crystal & symmetry & system & method & remark & result & experiment \\
\hline
PbSi2C3 & P63mc & +1.5% biaxial strain in the (11-20) plane & PBEsol & doubtful: the gap is so narrow that the bands may be inverted & directionally averaged hole effective mass (harmonic mean) 0.449 mₑ & - \\
Bi2Sb2P3Cl3 & Cm & - & PET-OMAD-S (machine-learned potential) & - & wavenumber of the lowest-lying optical phonon at the Brillouin zone centre (negative if imaginary) -25.94 cm-1 & - \\
wurtzite GaN & - & [11-20] axis strained by +1.5%, remaining dimensions unchanged & PET-OMat-S (machine-learned potential) & without LO-TO splitting & maximum zone-center phonon frequency (no LO-TO splitting) 661 cm-1 & unstrained GaN (P63mc): highest zone-centre phonon = 692 cm⁻¹ (300 K, inelastic x-ray scattering) \\
SnGe2 & Pnnm & - & PBE & - & calculated VBM–CBM gap 0.00 eV & - \\